Crystal	Symmetry	Case	experimental value	Method	Remark	Result
rutile-type silicon dioxide	-	P = 4 GPa	SiO2 (P42/mnm) at ambient pressure: volume 7.76 Å³/atom (diffraction)	PBEsol	-	average volume per atom 7.8 Å³/atom
HgCdSeTe	Pmm2	-4.5% biaxial strain in the (010) plane, other dimensions held	-	PBEsol+D3(BJ)	-	strain energy 47.69 meV per atom; average in-plane stress (tensile positive) -6.066 GPa
Ni₂CuAg	Amm2	-	-	PBE	-	net magnetization 0.10 Bohr magnetons per atom
NdCrGe3	P63/mmc	-	a = 6.126, c = 5.691 Å (295 K, diffraction)	PBE	-	a-axis length 6.159 Å; unit-cell edge length c 5.730 Å
potassium azide (KN₃)	P4/mmm	-	KN3 (I4/mcm): electronic permittivity 2.3, size of the birefringence 0.14 (at 589 nm, approximate value)	PBEsol	-	minimum optical phonon frequency ω_min at the Γ point (imaginary modes negative) 86.03 cm-1; mean high-frequency relative permittivity 2.481; orientationally averaged refractive index in the long-wavelength limit 1.575; birefringence (ne − no) 0.423
CsCl-type CaPd	-	-	-	SCAN	-	electronic DOS in a window of about ±0.2 eV centered on the Fermi energy 0.337 states/eV per atom; G_VRH 17.62 GPa; VRH Young's modulus 48.83 GPa; elastic stiffness c11 89.01 GPa; elastic stiffness c12 62.30 GPa; elastic stiffness c44 21.21 GPa
NbTaV2O8	Pm	+1% biaxial strain in the (001) plane	-	PBE	-	net magnetization 0.33 Bohr magnetons per atom
WTiSi₂	Pmc2₁	ε = +2% along [001], all other strain components zero	-	PBEsol	-	electronic DOS in a window of about ±0.2 eV centered on the Fermi energy 0.732 states/eV per atom; strain energy 4.644 meV per atom; longitudinal stress in uniaxial tension (+) or compression (−) 5.313 GPa
Cd₂PtZn	P4/mmm	-	-	SevenNet-l3i5 (machine-learned potential)	-	minimum optical phonon frequency ω_min at the Γ point (imaginary modes negative) 80.33 cm-1
W2SnS5Se	-	sheet	-	PBE	-	electronic DOS in a window of about ±0.2 eV centered on the Fermi energy 0.230 states/eV per atom
tantala (Ta₂O₅)	Pmmn	ε_[001] = -3%, uniaxial	unstrained Ta2O5 (phase not stated): band gap 3.9 eV	PBEsol	-	calculated energy gap 2.12 eV
layered perovskite potassium tetrafluoronickelate	-	-	-	PBEsol+U	-	net magnetization 0.00 Bohr magnetons per atom
Hg₄SSeTe₂	Pm	P = 1.5 GPa	-	PET-OMAD-S (machine-learned potential)	-	average volume per atom 29.4 Å³/atom
willemite-II Si3N4	I-43d	-	Si3N4 (amorphous): band gap 5.0 eV (approximate value)	PBE0@PBE	-	calculated energy gap 6.24 eV
titanium orthosilicate (TiSiO₄)	F4̄3m	-	-	MACE-MPA-0+D3(BJ) (machine-learned potential)	-	bulk modulus K 106 GPa
BaSrSnTiO6	Pmmm	-	-	PBEsol	-	conduction-band effective mass 0.40 m_0
zinc diselenide (ZnSe₂)	P6₃/mmc	-	-	PBE+D3(BJ)	doubtful	electronic DOS in a window of about ±0.2 eV centered on the Fermi energy 0.700 states/eV per atom
ordered InCl₀.₅I₀.₅	Amm2	+2.4% isotropic strain within the (001) plane	-	rVV10	-	longest In–neighbour distance in the first coordination sphere 3.762 Å; lattice strain perpendicular to the (001) planes -1.480 %
Al₂NP	P3m1	-	-	PBEsol	-	average volume per atom 14.9 Å³/atom
ordered GaP₀.₅As₀.₅	P3m1	P = 1.5 GPa	-	GFN1-xTB (tight binding)	-	minimum optical phonon frequency ω_min at the Γ point (imaginary modes negative) 56.82 cm-1
K₂CoPdF₆	P4/mmm	lattice fixed to that of K₂CoNiF₆	-	PBEsol	doubtful: a missing or small moment may come from starting with too little spin, or none	electronic DOS in a window of about ±0.2 eV centered on the Fermi energy 0.574 states/eV per atom; spin polarization ratio near the Fermi energy -74.56 %
YNi₂Ge₂	I4/mmm	-	-	r2SCAN	-	minimum optical phonon frequency ω_min at the Γ point (imaginary modes negative) 73.65 cm-1
B₃AlP₂As₂	R3m	-	-	PBE	-	electronic DOS in a window of about ±0.2 eV centered on the Fermi energy 0.161 states/eV per atom
Li₆MgCl₈	Fm3̄m	-	-	PET-OMAD-S (machine-learned potential)	-	G_VRH 18.52 GPa; VRH Young's modulus 45.89 GPa; elastic stiffness c11 50.99 GPa; elastic stiffness c12 18.47 GPa; elastic stiffness c44 20.20 GPa; VRH Poisson's ratio 0.239